First-principles data

C1 Hf3 N2 (No. 11) by PET-OMAD-S (machine-learned potential) -> arithmetic mean of the Voigt and Reuss shear moduli 166.5 GPa, Young's modulus E in the Hill approximation 409.2 GPa, Poisson's ratio (Voigt–Reuss–Hill average) 0.229, aggregate compressional wave velocity V_P 5.888 km s⁻¹, isotropic aggregate V_S 3.491 km s⁻¹, θ_D from elastic constants 507.7 K
Hf1 S1 Se1 (No. 156) by rev-vdW-DF2 -> arithmetic mean of the Voigt and Reuss shear moduli 26.46 GPa, Young's modulus E in the Hill approximation 64.68 GPa, c11 134.2 GPa, c12 26.73 GPa, c13 10.59 GPa
Mo2 Si2 Zr1 (No. 139) by SevenNet-l3i5 (machine-learned potential) -> arithmetic mean of the Voigt and Reuss shear moduli 52.48 GPa, Young's modulus E in the Hill approximation 143.3 GPa, c11 197.3 GPa, c12 166.0 GPa, c13 132.8 GPa, c33 385.0 GPa
ZB GaAs by PBE+D3(BJ) -> arithmetic mean of the Voigt and Reuss shear moduli 41.32 GPa, Young's modulus E in the Hill approximation 103.4 GPa, c11 107.2 GPa, c12 50.44 GPa, c44 53.16 GPa [experiment: shear modulus 46.6 GPa, Young's modulus 117 GPa, C11 119 GPa (zincblende, 300 K, recommended value), C12 53.8 GPa (zinc blende, 300 K), C44 59.4 GPa (zinc blende, 300 K)]
Cd3 O6 Sc2 (No. 160) by SevenNet-0 (machine-learned potential) -> arithmetic mean of the Voigt and Reuss shear moduli 27.26 GPa, Young's modulus E in the Hill approximation 76.04 GPa, c11 164.9 GPa, c12 111.5 GPa, c13 86.28 GPa, c33 183.3 GPa
O3 Si1 Zn1 (No. 155) by rigid-ion Morse (force field) -> arithmetic mean of the Voigt and Reuss shear moduli 73.65 GPa, Young's modulus E in the Hill approximation 198.7 GPa, c11 344.9 GPa, c12 187.5 GPa, c13 110.4 GPa, c33 473.1 GPa
C1 Si5 Sn2 (No. 6) by PET-OMat-S (machine-learned potential) -> arithmetic mean of the Voigt and Reuss shear moduli 42.80 GPa, Young's modulus E in the Hill approximation 108.7 GPa
C1 N1 Ti1 W1 (No. 8) by PET-MAD-S 1.6 (machine-learned potential) -> arithmetic mean of the Voigt and Reuss shear moduli 128.2 GPa, Young's modulus E in the Hill approximation 330.0 GPa, Poisson's ratio (Voigt–Reuss–Hill average) 0.287, aggregate compressional wave velocity V_P 6.375 km s⁻¹, isotropic aggregate V_S 3.483 km s⁻¹, θ_D from elastic constants 534.6 K
Heusler MnFe2Si by PET-OMat-S (machine-learned potential) (remark: not the ground state) -> arithmetic mean of the Voigt and Reuss shear moduli 127.2 GPa, Young's modulus E in the Hill approximation 330.0 GPa, c11 384.3 GPa, c12 215.3 GPa, c44 167.3 GPa, Poisson's ratio (Voigt–Reuss–Hill average) 0.298
As1 Ca1 Cd1 I1 (No. 25) by GGA-PBEsol -> arithmetic mean of the Voigt and Reuss shear moduli 3.82 GPa, Young's modulus E in the Hill approximation 10.90 GPa
Ga2 N1 P1 (No. 115) by MACE-MPA-0 (machine-learned potential) -> arithmetic mean of the Voigt and Reuss shear moduli 35.56 GPa, Young's modulus E in the Hill approximation 92.92 GPa, c11 132.7 GPa, c12 39.08 GPa, c13 64.38 GPa, c33 120.1 GPa
As2 Ga7 N2 P3 (No. 44) by PET-OMat-S (machine-learned potential) -> arithmetic mean of the Voigt and Reuss shear moduli 52.29 GPa, Young's modulus E in the Hill approximation 129.8 GPa, Poisson's ratio (Voigt–Reuss–Hill average) 0.241, calculated Vickers hardness (empirical relation) 7.896 GPa, aggregate compressional wave velocity V_P 5.638 km s⁻¹, isotropic aggregate V_S 3.292 km s⁻¹
Co2 Nb1 Ru1 (No. 123) by SevenNet-0 (machine-learned potential) -> arithmetic mean of the Voigt and Reuss shear moduli 56.10 GPa, Young's modulus E in the Hill approximation 155.3 GPa, c11 297.8 GPa, c12 204.6 GPa, c13 194.1 GPa, c33 250.3 GPa
Al1 In1 O3 (No. 155) by GGA-PBEsol -> arithmetic mean of the Voigt and Reuss shear moduli 90.13 GPa, Young's modulus E in the Hill approximation 235.2 GPa, c11 355.2 GPa, c12 169.8 GPa, c13 121.2 GPa
Ca3 O1 Sn1 (No. 221), constrained to the Sr3SnO lattice by MACE-MPA-0 (machine-learned potential) -> arithmetic mean of the Voigt and Reuss shear moduli 26.02 GPa, Young's modulus E in the Hill approximation 57.44 GPa, c11 46.05 GPa, c12 13.21 GPa, c44 35.42 GPa
C3 Nb1 W2 (No. 187), P3m1-type order, 33% pairs of dissimilar atoms by PET-OMat-S (machine-learned potential) -> arithmetic mean of the Voigt and Reuss shear moduli 74.38 GPa, Young's modulus E in the Hill approximation 203.5 GPa, Poisson's ratio (Voigt–Reuss–Hill average) 0.368